{"formula": "In₂Al₂NSb₃", "sg": "#156", "xc": "DFT-LDA", "average volume per atom [Å³ per atom]": 26.4}
{"formula": "Ta5Ru", "sg": "Cmmm", "case": "+4.5% uniaxial strain along [100]", "xc": "HSE", "average volume per atom [Å³ per atom]": 17.4}
{"formula": "GaAl3PN3", "sg": "Pm", "xc": "r²SCAN", "formation energy per atom [eV per atom]": -1.03}
{"formula": "Ti₃Mo₂Pt", "sg": "#123", "case": "2 GPa", "xc": "rev-vdW-DF2", "DOS near E_F (about ±0.2 eV) [states/eV per atom]": 1.000}
{"formula": "Si2Te3S", "sg": "Cm", "xc": "rVV10", "remark": "doubtful: the cell and its end members may not have kept one structure", "mixing enthalpy with respect to Ibam SiS₂ and Ibam SiTe₂ [meV atom⁻¹]": 25.87}
{"formula": "LuSc2N", "sg": "R-3m", "xc": "GGA-PBEsol", "ρ × λ (directional average) [10⁻¹⁶ Ω m²]": 15.46, "ab-plane ρ × λ [10⁻¹⁶ Ω m²]": 16.69, "ρλ product along [001] [10⁻¹⁶ Ω m²]": 13.49, "ν_VRH": 0.295, "speed of sound (longitudinal, polycrystalline) [km/s]": 4.504, "transverse wave speed c_T in a polycrystalline solid [km/s]": 2.428}
{"formula": "Fe2Ge", "sg": "P63/mmc", "xc": "GGA-PBEsol", "mass density [g/cm3]": 8.761, "⟨d_NN⟩ [Å]": 2.379, "length of lattice vector a [Å]": 4.054, "c-axis length [Å]": 4.908, "mean radius of the first coordination shell around the iron site [Å]": 2.576, "experimental value": "a = 4.03, c = 5.02 Å (NiAs type, composition may deviate from nominal)"}
{"formula": "VRh", "sg": "Cmcm", "xc": "TM", "computed electronic band gap [eV]": 0.00}
{"formula": "HfTi₂Ru", "sg": "#123", "xc": "WC+SOC", "DOS near E_F (about ±0.2 eV) [states/eV per atom]": 1.092, "average electron speed at the Fermi level [10⁵ m/s]": 2.874}
{"formula": "Cr₁₀MnCu", "sg": "#12", "xc": "r²SCAN+rVV10", "remark": "doubtful", "DOS near E_F (about ±0.4 eV) [states/eV per atom]": 0.446, "spin polarisation near the Fermi level [%]": 19.76, "largest local spin magnetic moment μ_spin [Bohr magnetons]": 4.040}
{"formula": "CdInAlSe3Te", "sg": "P1", "case": "+1.2% uniaxial strain along [100]", "xc": "GGA-PBEsol", "strain energy [meV atom⁻¹]": 0.342, "applied uniaxial stress (σ > 0 for tension) [GPa]": 0.329}
{"formula": "PbHgSn₂Se₄", "sg": "#47", "xc": "MACE-MPA-0 (machine-learned potential)", "frequency of the lowest Γ-point optical mode (negative values denote imaginary frequencies) [1/cm]": -38.10}
{"formula": "Sr₃PBr₃", "sg": "#221", "xc": "r²SCAN", "static dielectric constant κ": 9.7}
{"formula": "ZrOHI", "sg": "#166", "case": "2 GPa", "xc": "r²SCAN+D3(BJ)", "(V − V_0)/V_0 [%]": -3.688}
{"formula": "Ni₂AuCu", "sg": "#12", "xc": "mBEEF", "magnetic moment per atom [μB per atom]": 0.32}
{"formula": "zinc-blende CdTe", "sg": "F-43m", "case": "+2% biaxial strain in the (110) plane, other dimensions held", "xc": "HSE", "computed electronic band gap [eV]": 1.32, "experimental value": "unstrained CdTe (zincblende, F-43m): band gap 1.49 eV (298 K, direct)"}
{"formula": "AgCu₃", "sg": "#47", "xc": "r²SCAN", "DOS near E_F (about ±0.2 eV) [states/eV per atom]": 0.293, "isotropically averaged Drude plasma energy [eV]": 8.610, "ρ × λ (directional average) [10⁻¹⁶ Ω m²]": 7.705}
{"formula": "RuPt₅", "sg": "#65", "case": "in the unit cell of RuIr₅", "xc": "GGA-PBEsol", "frequency of the lowest Γ-point optical mode (negative values denote imaginary frequencies) [1/cm]": 121.8}
{"formula": "GeSi₅", "sg": "#44", "xc": "Tersoff (force field)", "average volume per atom [Å³ per atom]": 20.4}
{"formula": "CsLiGeF₆", "sg": "#149", "xc": "SOGGA11", "computed electronic band gap [eV]": 6.21}
{"formula": "hexagonal PtPb", "xc": "HSE", "average volume per atom [Å³ per atom]": 22.0, "experimental value": "volume 21.49 Å³/atom (diffraction)"}
{"formula": "Nb₂PtAl₃", "sg": "#194", "xc": "HSE", "DOS near E_F (about ±0.4 eV) [states/eV per atom]": 0.303, "shear modulus (VRH average) [GPa]": 112.8, "Hill Young's modulus E_H [GPa]": 280.4, "stiffness matrix element C11 [GPa]": 320.8, "stiffness matrix element C12 [GPa]": 88.61, "stiffness matrix element C13 [GPa]": 117.3}
{"formula": "ordered Hf₀.₅Zr₀.₅GeO₄", "sg": "#119", "xc": "GGA-PBEsol", "static dielectric constant κ": 14.3}
{"formula": "In₃Ga₂AlAs₆", "sg": "#156", "xc": "r²SCAN", "average volume per atom [Å³ per atom]": 25.6}
{"formula": "CaHfN₂", "sg": "#122", "xc": "MACE-MPA-0+D3(BJ) (machine-learned potential)", "remark": "doubtful: it relaxed to a cell whose proportions differ from the given one's by over 8%; without LO-TO splitting", "highest optical phonon frequency at Γ [1/cm]": 689}
{"formula": "PbTiF₆", "sg": "#225", "xc": "HSE", "remark": "without LO-TO splitting", "highest optical phonon frequency at Γ [1/cm]": 638}
{"formula": "TaZr₃C₂N₂", "sg": "#65", "xc": "HSE", "average volume per atom [Å³ per atom]": 11.9}
{"formula": "ordered Ga₀.₈Al₀.₂N", "sg": "#119", "xc": "r²SCAN", "directionally averaged lattice thermal conductivity κ_L at 300 K [W/(m K)]": 116.9, "lattice thermal conductivity κ_⊥ (normal to c) at 300 K [W/(m K)]": 135.6, "mean phonon thermal conductivity κ_ph at 300 K, excluding phonon-isotope scattering [W/(m K)]": 132.4}
{"formula": "TiPdZn₂", "sg": "#59", "xc": "DFT-LDA", "DOS near E_F (about ±0.2 eV) [states/eV per atom]": 0.535}
{"formula": "Hg2MgSeTe2", "sg": "Imm2", "case": "at 3 GPa", "xc": "GGA-PBEsol", "remark": "without LO-TO splitting", "highest optical phonon frequency at Γ [1/cm]": 306}
{"formula": "ordered Cd₀.₅Hg₀.₂₅Zn₀.₂₅Se", "sg": "#8", "xc": "Stillinger-Weber (force field)", "frequency of the lowest Γ-point optical mode (negative values denote imaginary frequencies) [1/cm]": 60.27}
{"formula": "Ca₃AgSn₂", "sg": "#123", "xc": "BEEF-vdW", "computed electronic band gap [eV]": 0.00}